formula  space group  case  theory  remark  result  measured
2H-CdI2  -  (0001) facet  r2SCAN+rVV10  -  ionisation energy I at the semilocal level 6.58 eV; semilocal EA 3.83 eV  -
high-temperature GeSe2  -  -  optB86b-vdW  -  barrier height for layer gliding 5.59 meV Å⁻²; interlayer sliding barrier (at the harder gap if there are two) 5.59 meV Å⁻²  -
Nb4WTe2S2  Cm  -  r2SCAN+rVV10  -  volume 18.6 A^3/atom  -
trigonal LiTh2Te3  P-3m1  -  r2SCAN+rVV10  -  volume 30.3 A^3/atom  -
tetragonal YScO2Te  I4mm  -  hybrid DFT (HSE06)  -  heat of formation -3.02 eV per atom  -
rock-salt YTe  Fm-3m  -  DFT-PBE  -  calculated Eg 0.00 eV  band gap 0 eV (a metal, no gap)
monoclinic KLa2CuTe4  P2/m  -  DFT (r2SCAN)  -  calculated lowest direct bandgap 1.48 eV  -
MgO: MgO with 2 B and 1 N added, and 1 Mg and 1 O removed, in charge state +1, structure 0dd943  -  -  Ours   (PBEsol)  -  ΔE vs. initial structure 0.00 eV  -
HfO2: the (−111) surface of monoclinic HfO2 with 1 N and 3 H added, and 2 O removed, structure 37db09  -  -  Ours   (PBEsol)  -  ΔE vs. initial structure -1.51 eV  -
rhombohedral TlTmTe2  R-3m  -  hybrid DFT (HSE06)  4f levels left out  calculated lowest direct bandgap 2.05 eV  -
ZrAsP  P4/nmm  -  DFT (LDA)  -  crystal density 6.27 g/cc; total DOS at the Fermi energy 0.29 per eV per atom  -
Ca2Pd6H  R3m  -  DFT (r2SCAN)  -  volume 15.4 A^3/atom  -
CeHfN2  R-3m  -  hybrid DFT (HSE06)  -  total magnetic moment per atom 0.00 μB/atom  -
orthorhombic Mg2Pt  Pnma  (1 0 2) facet  DFT (r2SCAN)  -  work function 3.46 eV  -
rhombohedral TiSnO3  R3m  -  DFT (r2SCAN)  -  volume 12.6 A^3/atom  -
rhombohedral CsSbO3  R-3  -  r2SCAN+rVV10  -  total magnetic moment per atom 0.00 μB/atom  -
ScGa6AlO12  R3  -  DFT (r2SCAN)  -  calculated Eg 4.04 eV  -
cubic ZrP  -  -  DFT-PBE  -  heat of formation -1.38 eV per atom  -
tetragonal AcPaO4  I41/a  -  DFT (r2SCAN)  -  calculated Eg 3.18 eV  -
tetragonal Sc3CO2  I4/mmm  (0 0 1) facet  DFT (r2SCAN)  -  work function 1.19 eV  -
rock-salt ZrN  Fm-3m  -  DFT-PBE  -  crystal density 7.21 g/cc; energy relative to competing phases -243 meV/atom; cohesive energy Ec 7.47 eV per atom; total DOS at the Fermi energy 0.34 per eV per atom  density 7.32 g/cm³ (cubic, 293 K), cohesive energy 7.51 eV per atom (cubic, atomization energy from thermochemical data at 298 K)
β-AgI  P63mc  -  r2SCAN+rVV10  -  volume 34.6 A^3/atom  volume 34.03 Å³/atom (diffraction)
tetragonal Hf2GaSb3  P-4m2  -  DFT (r2SCAN)  -  heat of formation -0.51 eV per atom  -
Mg dopant in Al5Ga31N36  -  -  HSE06 momentum matrix elements and transition energies  -  electron capture coefficient (radiative) 1.60 10⁻¹³ cm³/s  -
orthorhombic ordered Hf0.5Zr0.5Ge  Pmn21  -  DFT (r2SCAN)  -  heat of formation -0.79 eV per atom  -
hexagonal Rb3WO4F  P63mc  -  DFT (r2SCAN)  -  heat of formation -2.45 eV per atom  -
Be-doped (10^18.78 cm⁻³) BAs alloyed with 25% BP and grown at 900 °C with an anion share of 0  -  -  VASP (PBEsol)  in holes, at the solubility limit  log10 of the maximum achievable doping in cm⁻³ 19.70  -
monoclinic Rb2CdHfO4  P2/m  -  DD-r2SCANH with spin-orbit coupling  -  calculated Eg 4.94 eV  -
tetragonal SrPt2Sb2  P4/nmm  (1 0 0) facet  DFT (r2SCAN)  -  work function 3.98 eV  -
charge-neutral SV centre in 3C-SiC with 2.7% carbon-13 and 7% silicon-29 at an applied strain of (0, 0, +1)%  -  -  VASP (PBE) and PyCCE  -  ¹³C Fermi contact term at C1 33.4 MHz; mean number of nuclear memory spins per centre 0.938; inhomogeneous dephasing time T2* 1.13 µs; T2 0.964 ms  -
ScGaO2(OH)2  Pm  -  DFT (r2SCAN)  -  volume 8.7 A^3/atom  -
silicon–germanium with 10% germanium content, grown at 650 °C and doped with gallium to 10^19.55 atoms/cm³  -  -  VASP (PBEsol)  -  log10 hole carrier concentration (cm-3) 19.55; thermal ionisation energy of the acceptor 0.0334 eV; chemical potential excess over saturation 0.00894 eV  -